First-principles data

## Al1 B3 Ga2 N6 in P31m
DFT (PBEsol) results
bulk modulus: 248 GPa

## Au1 Ba1 Ca1 Cl1 O2 in P2/m
SevenNet-0 (machine-learned potential) results
bulk modulus: 51 GPa

## Ga1 Ni1 V1 in P6_3/mmc
MACE-MPA-0 (machine-learned potential) results
bulk modulus: 149 GPa

## S1 Sb3 Sc4 in Cmmm
DFT (PBEsol) results
bulk modulus: 78 GPa

## Co4PdNi in P-6m2
DFT (r2SCAN) results
bulk modulus: 213 GPa

## Co3 Fe2 Ni2 Pt1 in Cmmm
DFT (PBEsol) results
bulk modulus: 234 GPa

## Al1 Ga1 Nb2 O8 in P-1
MACE-MPA-0 (machine-learned potential) results
bulk modulus: 183 GPa

## Bi1 P2 Sb1 Sn2 Zn2 in P1
DFT (PBEsol) results
bulk modulus: 55 GPa

## Au2 Bi2 Sn1 in P2_1/m
DFT (PBEsol) results
bulk modulus: 69 GPa

## Cu2 Mg1 S2 Si1 Te2 in Fmm2
DFT (PBEsol) results
bulk modulus: 64 GPa

## ZnSiP2 in C2
DFT (PBEsol) results
bulk modulus: 93 GPa
measured: ZnSiP2 (I-42d): bulk modulus 97.5 GPa (powder)

## O3 Sr1 Ti1 in R3m
DFT (PBEsol) results
bulk modulus: 158 GPa
measured: O3 Sr1 Ti1 (Pm-3m): bulk modulus 176 GPa